Computed values

Ba2CoMoO6 in Fm-3m, at 4.5 GPa by PBE+U -> density of electronic states g(E) within roughly 0.2 eV on either side of the Fermi level 0.456 states/eV per atom, spin polarisation in the vicinity of the Fermi level -100 %, maximum atom-resolved spin moment 2.723 Bohr magnetons [lab value: Ba2CoMoO6 (Fm-3m) at ambient pressure: ordered moment 2 μB (for Co, 4 K, neutron diffraction)]
ZrN in P63/mmc, -1.5% biaxial strain in the (11-20) plane by SCAN -> density of electronic states g(E) within roughly 0.2 eV on either side of the Fermi level 0.246 states/eV per atom, strain energy 10.13 meV/atom, mean in-plane normal stress in the tension-positive convention -9.061 GPa
CoRhAl2 in P4/mmm, no. 123 by DFT-PBE -> density of electronic states g(E) within roughly 0.2 eV on either side of the Fermi level 0.330 states/eV per atom, mean Fermi velocity ⟨vF⟩ 3.783 10⁵ m/s, spin polarisation in the vicinity of the Fermi level 32.22 %, maximum atom-resolved spin moment 0.345 Bohr magnetons
Nb4TaN5 in R-3m, no. 166 by AM05 -> density of electronic states g(E) within roughly 0.2 eV on either side of the Fermi level 0.451 states/eV per atom
RuCoNiSi6 in P3m1, no. 156 by RPBE -> density of electronic states g(E) within roughly 0.2 eV on either side of the Fermi level 0.368 states/eV per atom
TiMoN2 in Pmm2 by DFT (LDA) (remark: doubtful) -> density of electronic states g(E) within roughly 0.2 eV on either side of the Fermi level 0.083 states/eV per atom
MnFePtNi5 in P4/mmm, -1.5% biaxial strain in the (100) plane, other dimensions held by DFT-PBEsol -> density of electronic states g(E) within roughly 0.2 eV on either side of the Fermi level 0.846 states/eV per atom, spin polarisation in the vicinity of the Fermi level -21.66 %, maximum atom-resolved spin moment 3.094 Bohr magnetons, mean in-plane normal stress in the tension-positive convention -7.774 GPa
Ir3Pt in Cmmm, no. 65, ε = +2.4% along [100], all other strain components zero by DFT-PBE -> density of electronic states g(E) within roughly 0.2 eV on either side of the Fermi level 1.355 states/eV per atom, strain energy 13.80 meV/atom, uniaxial normal stress (compression negative) 11.79 GPa
Al2PCl in R-3m, no. 166 by AM05 -> density of electronic states g(E) within roughly 0.2 eV on either side of the Fermi level 0.407 states/eV per atom
TaNbPt6 in P4/mmm, no. 123 by DFT-PBE -> density of electronic states g(E) within roughly 0.2 eV on either side of the Fermi level 1.299 states/eV per atom
LuNiFeO4 in R3m, no. 160 by DFT-PBE (remark: doubtful) -> density of electronic states g(E) within roughly 0.2 eV on either side of the Fermi level 0.637 states/eV per atom, spin polarisation in the vicinity of the Fermi level -78.28 %
MnNbAs2 in P-3m1, no. 164, (0001)-plane biaxial strain: +2% by DFT-PBEsol -> density of electronic states g(E) within roughly 0.2 eV on either side of the Fermi level 0.701 states/eV per atom, mean Fermi velocity ⟨vF⟩ 3.055 10⁵ m/s, spin polarisation in the vicinity of the Fermi level -24.33 %, maximum atom-resolved spin moment 2.299 Bohr magnetons, strain energy 4.455 meV/atom, mean in-plane normal stress in the tension-positive convention 1.878 GPa
Cu2NI in P-4m2, no. 115 by optB88-vdW -> density of electronic states g(E) within roughly 0.2 eV on either side of the Fermi level 0.709 states/eV per atom, mean Fermi velocity ⟨vF⟩ 3.065 10⁵ m/s
TiCoGa5 in P4/mmm, no. 123 by rev-vdW-DF2 -> density of electronic states g(E) within roughly 0.2 eV on either side of the Fermi level 0.416 states/eV per atom
CoNiAl2 in Cmmm, no. 65, (001)-plane biaxial strain: -0.5% by DFT-PBE -> density of electronic states g(E) within roughly 0.2 eV on either side of the Fermi level 0.684 states/eV per atom, strain energy 0.561 meV/atom, mean in-plane normal stress in the tension-positive convention -1.010 GPa
Ir2Si in P63/mmc, no. 194 by WC -> density of electronic states g(E) within roughly 0.2 eV on either side of the Fermi level 0.492 states/eV per atom
ReMoTe4, sheet by DFT-PBEsol -> density of electronic states g(E) within roughly 0.2 eV on either side of the Fermi level 0.357 states/eV per atom, average in-plane Young's modulus of the sheet 78.73 N/m
CSi7 in P-43m, no. 215 by GFN1-xTB (tight binding) -> density of electronic states g(E) within roughly 0.2 eV on either side of the Fermi level 0.141 states/eV per atom
CuPt in P4/mmm, no. 123 by DFT (LDA) (remark: doubtful) -> density of electronic states g(E) within roughly 0.2 eV on either side of the Fermi level 0.934 states/eV per atom
LuAu2In in Fm-3m, no. 225 by DFT-PBE -> density of electronic states g(E) within roughly 0.2 eV on either side of the Fermi level 0.416 states/eV per atom, mean Fermi velocity ⟨vF⟩ 9.083 10⁵ m/s
beta-Cr2N by DFT-PBEsol -> density of electronic states g(E) within roughly 0.2 eV on either side of the Fermi level 1.005 states/eV per atom
OsFeSb3As in Pm, no. 6, ε = +3% along [010], all other strain components zero by DFT-r2SCAN -> density of electronic states g(E) within roughly 0.2 eV on either side of the Fermi level 0.189 states/eV per atom
B2 PdIn by rev-vdW-DF2 -> density of electronic states g(E) within roughly 0.2 eV on either side of the Fermi level 0.402 states/eV per atom, mean Fermi velocity ⟨vF⟩ 9.296 10⁵ m/s
Ba2TiRuO6 in Fm-3m by DFT-PBE -> density of electronic states g(E) within roughly 0.2 eV on either side of the Fermi level 0.243 states/eV per atom, spin polarisation in the vicinity of the Fermi level -89.11 %
Pt5CoSi2Ge in Amm2, no. 38 by DFT-PBEsol -> density of electronic states g(E) within roughly 0.2 eV on either side of the Fermi level 0.527 states/eV per atom, spin polarisation in the vicinity of the Fermi level -12.69 %
In3Bi in Fm-3m by DFT-r2SCAN -> density of electronic states g(E) within roughly 0.2 eV on either side of the Fermi level 0.549 states/eV per atom
monoclinic CoGe, under +1.5% shear between [010] and [100] by DFT-r2SCAN -> density of electronic states g(E) within roughly 0.2 eV on either side of the Fermi level 0.522 states/eV per atom
TlGaBi2 in P4/mmm by WC (remark: doubtful: the k-mesh, or the interpolation on it, may be too coarse) -> density of electronic states g(E) within roughly 0.2 eV on either side of the Fermi level 0.474 states/eV per atom, mean Fermi velocity ⟨vF⟩ 7.052 10⁵ m/s
TiPtSi2 in Pmn21, no. 31, (001)-plane biaxial strain: +1.5% by DFT-PBE -> density of electronic states g(E) within roughly 0.2 eV on either side of the Fermi level 0.451 states/eV per atom, strain energy 4.694 meV/atom, mean in-plane normal stress in the tension-positive convention 3.430 GPa
TaWSe2Te2 in P-6m2, no. 187, at 4 GPa by rev-vdW-DF2 -> density of electronic states g(E) within roughly 0.2 eV on either side of the Fermi level 0.520 states/eV per atom
NiAs-type MoN in P63/mmc, no. 194, (10-10)-plane biaxial strain: -1.6% by DFT-PBEsol -> density of electronic states g(E) within roughly 0.2 eV on either side of the Fermi level 0.451 states/eV per atom, mean Fermi velocity ⟨vF⟩ 7.175 10⁵ m/s, strain energy 13.11 meV/atom, mean in-plane normal stress in the tension-positive convention -13.39 GPa
GeBiInTe4, freestanding sheet by DFT-PBE -> density of electronic states g(E) within roughly 0.2 eV on either side of the Fermi level 0.295 states/eV per atom